Calculated properties

formula  symmetry  system  expt.  method  result
Al2Cl8CsGa  R-3  -  -  r2SCAN+rVV10 shifted to the HSE06 gap  refractive index at 589 nm (across c) 1.75; refractive index at 589 nm (along c) 1.74
VNi2P2  P-3m1  -  -  r²SCAN  absorption of a small sphere in water (400 to 700 nm) 16 μm²/μm³; absorption of a small sphere in water (700 to 1350 nm) 5.8 μm²/μm³
SrSbF7  P-1  -  -  r²SCAN  electrons per atom (filled shells, Sb 5s) 0.6; band centre from the valence band top (filled shells, Sb 5s) -7.90 eV; electrons per atom (filled shells, Sb 5p) 0.8; band centre from the valence band top (filled shells, Sb 5p) -4.80 eV; electrons per atom (filled shells, F 2p) 5.6; band centre from the valence band top (filled shells, F 2p) -2.39 eV
KMg2MoF8  C2/m  -  -  r2SCAN+U  mean electron mass 0.59 electron masses
Hf3Pd2Zn3  P-62m  -  -  r²SCAN  colour CIELAB (L*) 80; colour CIELAB (a*) 4; colour CIELAB (b*) 3; colour CIELAB (C*) 5
BaFeN3  Cmcm  -  -  r²SCAN  mean Bader charge (Ba) 1.50 e; mean Bader charge (Fe) 1.26 e; mean Bader charge (N) -0.92 e
CoZr6Br15  Im-3m  -  -  r²SCAN  r2SCAN gap without the coupling 1.22 eV
KO6Se2Tl3  C2/m  -  -  r²SCAN  electron mass (along b) 0.55 m_e; electron mass (at 8° from a) 0.74 m_e; electron mass (at 8° from the normal to the ab plane) 1.5 m_e
La2MgNi16  R3m  -  -  r²SCAN  log moment slope with log volume 1.46; hydrostatic bulk modulus 150 GPa
Co3MgNiO8  R3m  -  -  HSE  calculated least direct gap 1.19 eV
Fe3Zn  Pm-3m  -  -  r2SCAN with spin–orbit coupling  orbital moments (spins along a, Fe) 0.045 μB
K2CuAuBr6  I4/mmm  -  -  r2SCAN with spin–orbit coupling  valence spin splitting 0.00 meV; valence spin splitting coefficient α 0.00 eV Å; conduction spin splitting 0.00 meV; conduction spin splitting coefficient α 0.00 eV Å
C10H7Cl2NO  P-1  -  -  r2SCAN+rVV10  elastic constant (C24) 1.5 GPa; elastic constant (C25) -1.4 GPa; elastic constant (C26) -6.1 GPa; elastic constant (C34) 0.5 GPa; elastic constant (C35) -6.1 GPa; elastic constant (C36) -0.5 GPa
La2PdZn  P21/m  -  -  r²SCAN  states at the Fermi level 0.81 per eV per atom
LaCuSn  F-43m  -  -  r²SCAN  mean Bader charge (La) 1.44 e; mean Bader charge (Cu) -0.64 e; mean Bader charge (Sn) -0.79 e
TaTe2  R3m  -  TaTe2 (C2/m): volume = 26.32 Å³/atom (diffraction)  r2SCAN+rVV10  volume 28 Å³ per atom
Ca3MgTe4  Cmmm  -  -  r2SCAN+rVV10  electrons per atom (filled shells, Te 5s) 1.8; band centre from the valence band top (filled shells, Te 5s) -10.22 eV; electrons per atom (filled shells, Te 5p) 5.4; band centre from the valence band top (filled shells, Te 5p) -1.77 eV
Br6NpTl3  P21/c  237Np Mössbauer spectrum  -  r²SCAN  isomer shift against NpAl2 (Np) 29 mm/s
GeTe  Pnma  -  -  r2SCAN+rVV10  mean Bader basin volume (Ge) 22.7 Å³; mean Bader basin volume (Te) 34.0 Å³
O14P2Pb3WZn3  P321  -  -  r²SCAN  mean Bader charge (Pb) 1.51 e; mean Bader charge (Zn) 1.39 e; mean Bader charge (W) 3.16 e; mean Bader charge (P) 3.85 e; mean Bader charge (O) -1.40 e
CH5B9Br5Cs  P4/nmm  -  -  r2SCAN+rVV10  elastic constant (C11) 17.1 GPa; elastic constant (C12) 9.2 GPa; elastic constant (C13) 10.3 GPa; elastic constant (C33) 15.8 GPa; elastic constant (C44) 8.4 GPa; elastic constant (C66) 8.3 GPa
LaP  P63/mmc  -  -  r2SCAN+rVV10  interband ε2 (3 eV) 7.9; interband ε2 (5 eV) 8.5
Y4GeSe3  Cmmm  -  -  r²SCAN  permittivity at 633 nm (ε1) 4.2; permittivity at 633 nm (ε2) 5.1
GaNiPdSc  F-43m  -  -  r²SCAN  bulk modulus 143 GPa
BiGeO6Te  P-31c  -  -  r²SCAN  mean Bader charge (Bi) 2.08 e; mean Bader charge (Ge) 2.52 e; mean Bader charge (Te) 2.79 e; mean Bader charge (O) -1.23 e
ordered Mg0.5Zn0.5Ag  Fm-3m  -  -  r²SCAN  bulk modulus 88 GPa
As2Ba2Li  C2/m  -  -  r2SCAN+rVV10  electron mass (at 7° from [10−1]) 0.38 m_e; electron mass (along b) 0.58 m_e; electron mass (at 5° from [101]) 0.97 m_e
Ag4F3S2  C2/c  -  -  r²SCAN  states at the Fermi level per eV per atom of its element (Ag 4d) 0.21; states at the Fermi level per eV per atom of its element (S 3p) 0.59; states at the Fermi level per eV per atom of its element (F 2p) 0.060
IrTe6Ti3  R-3  -  -  r²SCAN  shear modulus 40.9 GPa; Young's modulus 98.7 GPa; Poisson ratio 0.21; density 7.48 g/cm³; hydrostatic bulk modulus 55.7 GPa; universal anisotropy index 0.38
FeVO4  Cmcm  -  FeVO4 (P2/c): bulk modulus = 174 GPa (high-pressure powder XRD)  r2SCAN+U  bulk modulus 101 GPa
C28H32B2N8O2S4U  P-1  -  -  r2SCAN+rVV10  energy of formation -0.2 eV per atom
Ge3InNi4Sr2  P-4m2  -  -  r²SCAN  mean Bader basin volume (Sr) 17.4 Å³; mean Bader basin volume (Ni) 16.1 Å³; mean Bader basin volume (In) 20.2 Å³; mean Bader basin volume (Ge) 20.2 Å³